Computed values

r2SCAN meta-GGA predicts that W2RuNi (I4/mmm, #139) has a cell volume per atom of 13.9 Å^3/atom.

r2SCAN meta-GGA gives RhCu (P4mm) (on the lattice of PtCu) a mean nearest-neighbor separation of 2.607 Å and a ⟨d⟩ from the Rh site to its 12 NNs of 2.686 Å.

r2SCAN meta-GGA gives ordered Hf0.75Zr0.25O2 (P1, #1) a conduction-band effective mass of 1.95 m0.

AK13 gives CdI2-type HfS2 (+1.5% shear deformation between [1-100] and [11-20]) a calculated band gap of 1.83 eV. As measured, unstrained HfS2 (1T, CdI2-type, P-3m1) has a band gap of 1.99 eV (300 K, optical absorption).

r2SCAN meta-GGA gives NbWHfC3 (P3m1, #156) a min. optical phonon freq. at Γ (imag. as negative) of 87.48 1/cm.

PET-OMAD-S (machine-learned potential) predicts that Ba2BiI (R-3m) has a C44 of 13.74 GPa, a Hill-averaged Poisson ratio of 0.261, a polycrystalline longitudinal elastic wave velocity vl of 2.450 km s⁻¹, a transverse wave speed cT in a polycrystalline solid of 1.395 km s⁻¹ and a Debye temperature from elastic wave velocities of 129.7 K.

GGA-PBEsol gives BaScO3 (Pm-3m, #221) an electron-phonon coupling constant λ of 0.370 and an electron MFP at 300 K of 2.878 nm.

DFT-LDA gives SrS2 (I4/mcm, #140) a cell volume per atom of 22.4 Å^3/atom.

GLLB-SC gives CGe2Si5 (I-42m, #121) a calculated min. direct gap of 0.598 eV.

PET-OMAD-S (machine-learned potential) gives anti-Ruddlesden-Popper Ca4Sb2O a cell volume per atom of 24.8 Å^3/atom. In experiments on Ca4Sb2O (I4/mmm), the volume is 25.53 Å³/atom (diffraction).

rev-vdW-DF2 gives Ga2Al2As3Sb (C2) (remark: without LO-TO splitting) a maximum zone-center phonon frequency (no LO-TO splitting) of 340 1/cm.

PET-MAD-S 1.6 (machine-learned potential) predicts that GaAl4N2As3 (R3m, #160) ((0001) in-plane biaxial strain of +0.75%) has a min. optical phonon freq. at Γ (imag. as negative) of 55.18 1/cm.

r2SCAN meta-GGA predicts that CaAl2C2 (P-3m1, #164) has a conduction-band effective mass of 0.39 m0.

GGA-PBEsol gives Y2SnSe4 (C2/m, #12) a calculated min. direct gap of 1.174 eV.

r2SCAN meta-GGA gives CdSnZn2Te4 (C2/m, #12) an a of 14.07 Å, a unit-cell parameter b of 4.217 Å, a lattice parameter c of 7.260 Å, a density ρ of 6.829 g/cm^3, a mean nearest-neighbor separation of 2.916 Å and an interaxial angle β in the conventional cell of 100.0 °.

r²SCAN+D3(BJ) gives AuF2 (Cmce, #64) (ε = +2% along [001], all other strain components zero) (remark: without LO-TO splitting) a maximum zone-center phonon frequency (no LO-TO splitting) of 489 1/cm.

DFT-LDA gives Y4Ti4Ga3Ge (I4mm) (remark: doubtful) a magnetic moment of 0.00 μ_B/atom.

LDA+SOC gives MgGeP2 (I-42d, #122) (P = 1.5 GPa) a cell volume per atom of 21.0 Å^3/atom.

LC-ωPBE predicts that ScTl2InCl6 (R3, #146) (ε = +3% along [1-100], all other strain components zero) has a calculated min. direct gap of 8.741 eV.

r2SCAN meta-GGA predicts that Ca2N2S (C2/c, #15) has a formation energy per atom of -1.29 eV per atom.

rev-vdW-DF2 predicts that HfPdZn2 (P4/mmm, #123) has a cell volume per atom of 16.3 Å^3/atom.

PBEsol+D3(BJ) gives In2Ga2Te5S (Cm, #8) (remark: doubtful: the gap is so narrow that the bands may be inverted) a conduction-band effective mass of 0.13 m0.

GGA-PBEsol gives BaSr2La4O9 (R3, #146) a C44 of 20.51 GPa, a largest normal-mode wavenumber at the simulation cell's Brillouin-zone center of 601.3 1/cm, a formation energy referenced to the R3 phases of Ba3La4O9 and Sr3La4O9 of -1.159 meV/atom, a Hill-averaged Poisson ratio of 0.362, a polycrystalline longitudinal elastic wave velocity vl of 4.878 km s⁻¹ and a transverse wave speed cT in a polycrystalline solid of 2.269 km s⁻¹.

HSE06 hybrid DFT predicts that Na4H2O2BrCl (Pm) has a calculated band gap of 5.04 eV.

GGA-PBEsol predicts that Ti2WAu (Ama2, #40) (remark: doubtful: the average over energy may be far from the value at the Fermi level itself, and can even change the other way) has an average DOS within approximately ±0.2 eV of the Fermi level of 0.748 states/eV per atom.

BEEF-vdW gives BaPtAs2 (P2/m, #10) an average DOS within approximately ±0.2 eV of the Fermi level of 0.134 states/eV per atom.

AM05 predicts that MgHg3SeTe3 (Cm, #8) has a cell volume per atom of 33.3 Å^3/atom.

GFN1-xTB (tight binding) gives In3BN4 (P-43m, #215) (P = 9 GPa) a cell volume per atom of 13.1 Å^3/atom.

SevenNet-0 (machine-learned potential) predicts that Mg5CdIr4Ag2 (I4/mmm, #139) has a transverse wave speed cT in a polycrystalline solid of 1.290 km s⁻¹ and a Debye temperature from elastic wave velocities of 170.9 K.

HSE06 hybrid DFT gives SrCoF6 (R-3m) (remark: doubtful: a missing or small moment may come from starting with too little spin, or none) a magnetic moment of 0.12 μ_B/atom.

EAM (force field) predicts that TiCuAl (Imma, #74) has a min. optical phonon freq. at Γ (imag. as negative) of -35.35 1/cm.

GGA-PBEsol predicts that Ru2Si (Fm-3m, #225) has a cell volume per atom of 14.4 Å^3/atom.